Computed values

| Formula | Symmetry | Theory | Result | experimental value |
|---|---|---|---|---|
| IrRhSrGe2 | P4/nmm | r²SCAN | volume 19 Å³/atom | - |
| ZnAuSb | F-43m | HSE06 | computed band gap with spin-orbit coupling 0.00 eV | - |
| YGa3Al2 | C2/c | r²SCAN | width of hyperbolic range 0.00 eV; mean interband ε2 from 800 to 2500 nm 60 | - |
| AcH2At | P-3m1 | HSE06 | computed least direct gap 3.72 eV; computed band gap with spin-orbit coupling 2.41 eV; computed least direct gap with spin-orbit coupling 3.05 eV | - |
| AgTl2CsI4 | Cmcm | r2SCAN+rVV10 | computed least direct gap 2.62 eV; computed band gap with spin-orbit coupling 2.31 eV | - |
| ZnAu6Mg2 | P42/mnm | r²SCAN | states at the Fermi level per eV per atom of its element (Au 5d) 0.053; states at the Fermi level per eV per atom of its element (Zn 3d) 0.005 | - |
| Ga4Zr3 | Cmcm | r²SCAN | reflectance (450 nm) 45 %; reflectance (550 nm) 48 %; reflectance (633 nm) 50 %; reflectance (650 nm) 50 % | - |
| molybdic oxide (MoO3) | P6/mmm | r2SCAN shifted to the HSE06 gap | refractive index at long wavelengths 2.87; electronic permittivity 8.23; refractive index at 589 nm 4.01; birefringence at long wavelengths 0.164; birefringence at 589 nm 0.675; onset of direct absorption at 1 per μm 1.98 eV | MoO3 (Pnma): refractive index 2.3, electronic permittivity 5.31 |
| LiTl2PaSe4 | P2/m | r2SCAN+rVV10 | field gradient Vzz (Li) 0.012 ×10²¹ V/m²; field gradient's asymmetry (Li) 0.98; quadrupole coupling size (Li) 0.011 MHz; highest NQR line (Li) 0.007 MHz; field gradient Vzz (Pa) -21.0 ×10²¹ V/m²; field gradient's asymmetry (Pa) 0.95 | - |
| SnBi2 | C2/m | r2SCAN+rVV10 | mean Bader charge (Sn) 0.11 e; mean Bader charge (Bi) -0.06 e | - |
| LaNbN2 | Pnma | r²SCAN | absorption of a small sphere in water (400 to 700 nm) 20 μm²/μm³; absorption of a small sphere in water (700 to 1350 nm) 8.4 μm²/μm³ | - |
| Cu3Dy2CsS5 | Cmcm | r²SCAN | mean Bader basin volume (Cs) 32.4 Å³; mean Bader basin volume (Dy) 15.2 Å³; mean Bader basin volume (Cu) 14.1 Å³; mean Bader basin volume (S) 25.5 Å³ | - |
| C18H16BrNO4 | P21 | r2SCAN+rVV10 | mean Bader charge (C) 0.25 e; mean Bader charge (H) 0.11 e; mean Bader charge (O) -1.20 e; mean Bader charge (N) -1.30 e; mean Bader charge (Br) -0.06 e | - |
| Pt7TiGe2 | I4/mmm | r²SCAN | resistivity times mean free path along worst axis 27.2 ×10⁻¹⁶ Ω m² | - |
| Pt2Fe | Cmcm | r²SCAN | absorption of a small sphere in water (400 to 700 nm) 12 μm²/μm³; absorption of a small sphere in water (700 to 1350 nm) 3.5 μm²/μm³ | - |
| PaSr3Na2Se6 | C2/m | r2SCAN+rVV10 shifted to the HSE06 gap | refractive index at long wavelengths 2.17; electronic permittivity 4.70; refractive index at 589 nm 2.26; birefringence at long wavelengths 0.029; birefringence at 589 nm 0.040; onset of direct absorption at 1 per μm 3.37 eV | - |
| SnAlAu3 | C2/m | r²SCAN | plasma frequency 5.53 eV; rms Fermi velocity 8.27 ×10⁵ m/s; resistivity times mean free path 14.1 ×10⁻¹⁶ Ω m²; lowest plasma frequency 4.79 eV; highest plasma frequency 5.99 eV; resistivity times mean free path along best axis 12.7 ×10⁻¹⁶ Ω m² | - |
| fibrous red P | P-1 | HSE06 | computed least direct gap 2.40 eV; computed band gap with spin-orbit coupling 2.34 eV | P (black phosphorus (orthorhombic), Cmce): band gap 0.33 eV (4.4 K, scanning tunneling spectroscopy); P (black phosphorus): band gap 0.31 eV (direct, bulk) |
| PtCaP | Pmc21 | r²SCAN | electrons per atom (filled shells, Pt 5d) 9.0; band centre from the Fermi level (filled shells, Pt 5d) -4.17 eV; electrons per atom (filled shells, P 3p) 4.2; band centre from the Fermi level (filled shells, P 3p) -4.01 eV | - |
| Ga3Pt8La3 | C2/m | r²SCAN | states at the Fermi level 0.32 per eV per atom | - |
| Zn2PtCo | Fm-3m | r²SCAN | states at Fermi level with spin-orbit coupling 0.27 per eV per atom; cohesive energy with spin-orbit coupling 3.49 eV/atom | - |
| Cu2CeP2 | P-3m1 | r²SCAN | volume 17 Å³/atom | - |
| Nb2Ru3In | P4/mmm | r²SCAN | field gradient Vzz (Nb) 2.87 ×10²¹ V/m²; field gradient's asymmetry (Nb) 0.00; quadrupole coupling size (Nb) 22.2 MHz; highest NQR line (Nb) 3.70 MHz; field gradient Vzz (In) -4.59 ×10²¹ V/m²; field gradient's asymmetry (In) 0.00 | - |
| Li3KO2 | P21/c | r²SCAN | computed band gap 3.9 eV | - |